DFT results

GFN1-xTB (tight binding) gives 4H-SiC [P6$_{3}$mc] a ΔE relative to R3m of -396.9 meV/atom. PBEsol predicts that GeSi$_{7}$ [Pm] ([010]–[100] shear strain: +1.5%) has an avg. NN distance r$_{NN}$ of 2.351 Å, a shortest Si nearest-neighbour distance of 2.339 Å and a maximum distance from Si to its first-shell neighbors of 2.406 Å. r2SCAN predicts that EuPbTe$_{2}$ [R$\bar{3}$m] has a largest atomic spin magnetic moment of 6.581 μ_B. PBE predicts that B2 YZn [Pm$\bar{3}$m] has a cell volume per atom of 22.9 Å³/atom. Experimentally, it has a volume of 22.56 Å³/atom (diffraction). SevenNet-0 (machine-learned potential) gives Zr$_{2}$NbN$_{3}$ [I4/mmm] a cell volume per atom of 12.0 Å³/atom. PBE predicts that PbTiO$_{2}$S [P4mm] has a calculated electronic band gap of 1.09 eV. rev-vdW-DF2 gives LiSn$_{2}$Si$_{4}$ [Amm2] a calculated electronic band gap of 0.00 eV. SevenNet-0 (machine-learned potential) gives InGaO$_{3}$ [I4/mcm] a cell volume per atom of 11.4 Å³/atom. Experiment gives InGaO3 (P63/mmc) a volume of 11.42 Å³/atom (diffraction). r2SCAN predicts that HfTiIr$_{2}$Si$_{4}$ [Pm] has a cell volume per atom of 14.7 Å³/atom. PBE gives MgCdZn$_{2}$S$_{4}$ [Pm] ((001) in-plane biaxial strain of +3%) an electron effective mass m* of 0.18 mₑ. r2SCAN predicts that HfGeSi$_{2}$O$_{8}$ [Pmmm] (pressure: 20 GPa) has a maximum distance from O to its first-shell neighbors of 1.936 Å and a relative change in volume ΔV/V$_{0}$ of -6.363 %. PBEsol predicts that HfWAlC [P$\bar{6}$m2] (pressure: 4 GPa) has a cell volume per atom of 14.2 Å³/atom. HSE06@PBE gives GeSi$_{3}$O$_{8}$ [C2] ((001)-plane biaxial strain: +2.4%, cell clamped out of plane) a calculated minimum direct band gap of 6.748 eV. PBEsol gives GeS [P6$_{3}$mc] (pressure: 2 GPa) a cell volume per atom of 23.0 Å³/atom. Experiment gives GeS (Pnma) at ambient pressure a volume of 20.48 Å³/atom (diffraction). PBE gives Sr$_{2}$ZrNbO$_{6}$ [Pmm2] (at the lattice parameters of Sr$_{2}$ZrPbO$_{6}$) a calculated electronic band gap of 0.00 eV. PBEsol gives Ge$_{2}$SiN$_{4}$ [Pm] ((001) in-plane biaxial strain of +2%) a cell parameter a of 8.062 Å, a cell parameter along the b axis of 3.083 Å, a unit cell dimension c of 7.854 Å, a mass density of 4.546 g/cm³, an avg. NN distance r$_{NN}$ of 1.797 Å and a shortest N nearest-neighbour distance of 1.739 Å.